First-principles data

We ran rVV10 on C₄H₆I₂N₂Zn [Cmcm] (at p = 8 GPa) (remark: doubtful: two programs disagree under rVV10) and found that its conduction-band effective mass is 1.03 m_0.
We ran PBEsol+D3(BJ) on Al2PAs [Pmn21] (+1.2% uniaxial strain along [010]) and found that its directionally averaged hole effective mass (harmonic mean) is 0.363 m_0.
When PtPd2NiGe4 [Pm] is calculated with WC, the average volume per atom is 15.5 Å³/atom.
We ran PET-OMat-S (machine-learned potential) on TiCo₂Al₂ [R3m] (uniaxial [0001] strain of -2%) and found that its E_strain is 3.042 meV per atom and its tension-positive uniaxial stress is -3.616 GPa.
When Ba₆SbP₅ [P31m] is calculated with B3PW91, the calculated Eg^dir is 1.715 eV.
When Lu₂NBi [P4/nmm] (at p = 8 GPa) is calculated with PET-OMat-S (machine-learned potential), the average volume per atom is 20.3 Å³/atom.
We ran r²SCAN+rVV10 on SnZnGe₂O₆ [R3] and found that its average volume per atom is 13.6 Å³/atom.
We ran MGGAC on PbAg2SnS4 [I222] and found that its calculated bandgap energy is 1.29 eV.
We ran r2SCAN on Ag₄TeO₅ [I4/m] and found that its cell length a is 8.396 angstrom, its unit-cell edge length c is 3.895 angstrom, its mass per unit volume is 7.730 g cm⁻³ and its mean nearest-neighbour distance is 2.084 angstrom.
We ran PBEsol on LaYbH₂O₄ [Pm] (-2.4% biaxial strain parallel to (100)) (remark: 4f levels left out) and found that its median energy of optical transitions is 9.607 eV, its E_strain is 8.312 meV per atom and its mean in-plane stress σ∥ (positive = tensile) is -4.749 GPa.
We ran HSE06@PBE on GeO (germanium(II) oxide) [Cmce] and found that its calculated bandgap energy is 2.73 eV.
We ran HSE06 on SnS (tin(II) sulfide) [P2₁/m] (-1.5% biaxial strain parallel to (010)) and found that its calculated bandgap energy is 0.78 eV. In experiments on unstrained SnS (alpha-SnS, orthorhombic Pnma), the band gap is 1.05 eV.
When Ga₄AlInN₆ [Cmmm] is calculated with r2SCAN (remark: without LO-TO splitting), the top zone-centre optical mode is 701 cm⁻¹.
When CaCuO₂ [Cmmm] is calculated with vdW-DF2, the DOS within ~0.2 eV of EF is 0.277 states/eV per atom.
We ran BEEF-vdW on AuSnBi [I4mm] and found that its average volume per atom is 26.8 Å³/atom.
When MgV₃Fe₈ [R3m] is calculated with PBEsol (remark: doubtful), the DOS within ~0.4 eV of EF is 1.184 states/eV per atom, the spin polarisation near the Fermi level is -9.13 % and the highest spin magnetic moment among all atomic sites is 1.556 μB.
We ran r2SCAN on V₄ZnC₂As [P6̄m2] (uniaxial [112̄0] strain of +1.5%) and found that its DOS within ~0.2 eV of EF is 0.521 states/eV per atom, its E_strain is 2.304 meV per atom and its tension-positive uniaxial stress is 4.031 GPa.
When tetragonal CHN (at p = 0.5 GPa) is calculated with HSE06+D3, the cell length a is 4.284 angstrom, the unit-cell edge length c is 4.234 angstrom, the mass per unit volume is 1.155 g cm⁻³, the mean nearest-neighbour distance is 1.105 angstrom, the shortest C nearest-neighbour distance is 1.083 angstrom and the largest C–ligand distance in the first coordination shell is 1.149 angstrom. Measurements on CHN (phase I (tetragonal, high-temperature), I4mm) at ambient pressure find a = 4.63, c = 4.34 Å (diffraction).
We ran PBEsol on Ag₃Cu₅ [P2/m] (-1.5% biaxial strain parallel to (001)) (remark: doubtful: the k-mesh, or the interpolation on it, may be too coarse) and found that its DOS within ~0.2 eV of EF is 0.288 states/eV per atom.
When TaMo₃Ni₂Co₂ [Fmm2] (using the TaMo₃Rh₂Co₂ cell parameters) is calculated with PBEsol, the DOS within ~0.2 eV of EF is 0.857 states/eV per atom.
When CaAuGa₃ [I4mm] is calculated with r2SCAN, the elastic stiffness c33 is 121.3 GPa, the elastic stiffness c44 is 28.20 GPa, the isotropic Poisson ratio (VRH) is 0.331, the polycrystalline P-wave velocity is 3.818 km s⁻¹, the shear sound speed (polycrystalline) is 1.921 km s⁻¹ and the elastic-constant Debye temperature TD is 236.8 K.
When monoclinic benzene (C₆H₆) (at p = 1 GPa) is calculated with rVV10, the average volume per atom is 8.5 Å³/atom. In the lab, C6H6 (P21/c) at ambient pressure shows a volume of 9.30 Å³/atom (298 K, diffraction).
We ran MACE-MPA-0 (machine-learned potential) on LiLa₂NbO₆ [R3] and found that its lowest optical-branch frequency at the BZ center (negative for an imaginary mode) is 91.00 cm⁻¹.
When Na2HI [P4/mmm] is calculated with PBEsol, the shear sound speed (polycrystalline) is 1.964 km s⁻¹ and the elastic-constant Debye temperature TD is 216.4 K.
When Cu2CdGeS4 [Aem2] is calculated with SCAN0, the calculated bandgap energy is 2.31 eV. Measurements on Cu2CdGeS4 (orthorhombic, Pmn21) find a band gap of 2.05 eV.
We ran LDA on Ti5WPt4 [P4/mmm] and found that its calculated bandgap energy is 0.00 eV.
We ran SevenNet-l3i5 (machine-learned potential) on Au₅Cd [P6̄2m] and found that its bulk modulus B is 118 GPa.
We ran PBEsol on Mn₂Zn₅Ga [Pbam] and found that its net magnetic moment μ is 0.63 Bohr magnetons per atom.
When CoNiP [P4/nmm] (+1.5% biaxial strain parallel to (100)) is calculated with WC, the mean in-plane stress σ∥ (positive = tensile) is 4.626 GPa.
When HfMo₈ [I4/mmm] is calculated with PBEsol, the lowest optical-branch frequency at the BZ center (negative for an imaginary mode) is 121.2 cm⁻¹.
We ran r2SCAN on Ga2Au2Sn [P3m1] and found that its ΔHf is -0.02 eV atom⁻¹.
We ran CHGNet 0.3.0 (machine-learned potential) on ZrTi₄Ir [C2/m] and found that its average volume per atom is 17.5 Å³/atom.